Computed values

Within r2SCANh, Mg2ZnO3 (Immm) is found to have a calculated smallest valence-to-conduction band gap at the same k-point of 5.242 eV.

Mg3Hf2TiIr3Al3 (Imm2) ((001)-plane biaxial strain: +0.75%) was studied in LDA, where its calculated smallest valence-to-conduction band gap at the same k-point equals 1.223 eV.

Within GGA-PBEsol, LaLuNb2O8 (Cm) ((001)-plane biaxial strain: +1%) is found to have a calculated smallest valence-to-conduction band gap at the same k-point of 3.075 eV.

Within r²SCAN, InGaN2 (P-4m2) ((100)-plane biaxial strain: +2%) is found to have a calculated smallest valence-to-conduction band gap at the same k-point of 0.391 eV. Measurements on In0.5Ga0.5N (alloy, wurtzite, P63mc) find a band gap of 1.75 eV (film, 295 K, optical absorption).

Mg3HgS4 (P-43m) (P = 2 GPa) was studied in DD-RSH-CAM, where its calculated smallest valence-to-conduction band gap at the same k-point equals 3.690 eV.

CsRbSn2O3 (C2) (on the lattice of CsKSn2O3) was studied in r2SCANh, where its calculated smallest valence-to-conduction band gap at the same k-point equals 2.205 eV.

Within GGA-PBEsol, Rb3Ag2AuCl6 (C2/m) (fixed K3Ag2AuCl6 cell) is found to have a calculated smallest valence-to-conduction band gap at the same k-point of 3.651 eV.

Mg2AsN3 (Cmc21) (fixed Mg2SbN3 cell) was studied in GW (G₀W₀@r2SCAN), where its calculated smallest valence-to-conduction band gap at the same k-point equals 3.861 eV.